Formula	Symmetry	Functional	Result	measured
RbAgBiBr6	C2	r2SCAN+rVV10	me* along b 7.5 m0; conduction-band effective mass along the [101] axis 11 m0; electron mass 3° off the [10−1] direction 32 m0	-
Ca2Al3Sn intermetallic	R-3m	r²SCAN	volume 22.6 A^3/atom	-
barium chromium uranium sulfide (Ba4Cr2US9)	P321	r2SCAN+rVV10	shortest Cr–S bond length 2.37 Å; shortest U–S bond length 2.67 Å; shortest Ba–S bond length 3.09 Å	-
lithium silver chloride (LiAg5Cl6)	C2/m	r²SCAN	r2SCAN band gap without spin-orbit coupling 1.78 eV	-
Tutton salt Cs2Mg(SO4)2·6H2O	-	r2SCAN shifted to the HSE06 gap	direct absorption onset at α = 1 μm⁻¹ 8.11 eV; computed offset of the absorption onset above the band gap 1.17 eV; direct absorption onset at α = 10 μm⁻¹ 8.92 eV; direct contribution to the absorption coefficient at 589 nm 0.00 per μm; limiting efficiency of a 0.5-micrometre-thick solar cell based on the direct absorption spectrum 0.0 %	-
YI2Cl	C2/m	r2SCAN+rVV10	computed minimum vertical band gap in the presence of SOC 3.11 eV	-
MgIrAl2 intermetallic	Cmcm	r²SCAN	shortest Ir–Al bond length 2.52 Å; shortest Mg–Ir bond length 2.67 Å	-
Y2Sc3In4 intermetallic	Pnma	r²SCAN	volume 25.6 A^3/atom	-
strontium bismuth fluoride (SrBiF5)	Pbcm	r2SCAN + SOC	spin splitting of the valence band 0.00 meV; valence-band spin-splitting coefficient α 0.00 eV Å; magnitude of the conduction-band spin splitting 0.00 meV; conduction band spin splitting parameter αc 0.00 eV Å	-
SnSeS	P63mc	HSE	computed bandgap energy 1.45 eV	SnSeS (alloy, P-3m1): band gap = 1.59 eV (nanostructure, diffuse reflectance)
hafnium tantalum boride (Hf3TaB4)	Pm	r²SCAN	unscreened plasma frequency 4.67 eV; rms electron group velocity at EF 5.51 ×10⁵ m/s; resistivity–mean free path product (ρλ) 12.9 ×10⁻¹⁶ Ω m²; minimum plasma energy ħω_p 3.50 eV; highest plasma frequency ωp in any direction 6.33 eV; figure of merit ρλ along the optimal transport axis 7.13 ×10⁻¹⁶ Ω m²	-
Cs2SeI6	Fm-3m	r2SCAN + SOC	depth of the split-off band below the valence-band maximum 0.55 eV; spin splitting of the valence band 0.00 meV; valence-band spin-splitting coefficient α 0.00 eV Å; magnitude of the conduction-band spin splitting 0.00 meV; conduction band spin splitting parameter αc 0.00 eV Å	-
Y3Rh4	R-3	r²SCAN	principal EFG component Vzz at the Y site -2.83 ×10²¹ V/m²; (Vxx − Vyy)/Vzz at the Y site 0.52	-
BaSr2Mg2In2 intermetallic	R-3m	r²SCAN	⟨V_Bader⟩(Ba) 33.9 Å3; ⟨V_Bader⟩(Sr) 25.5 Å3; ⟨V_Bader⟩(Mg) 17.1 Å3; ⟨V_Bader⟩(In) 67.1 Å3	-
Y4SnGeC	Cmcm	r²SCAN	N(EF) 0.072 per eV per atom	-
Na2CrO4	Cmcm	r2SCAN shifted to the HSE06 gap	direct absorption onset at α = 1 μm⁻¹ 4.28 eV; computed offset of the absorption onset above the band gap 0.00 eV; direct absorption onset at α = 10 μm⁻¹ 4.48 eV; direct contribution to the absorption coefficient at 589 nm 0.00 per μm; limiting efficiency of a 0.5-micrometre-thick solar cell based on the direct absorption spectrum 0.0 %	-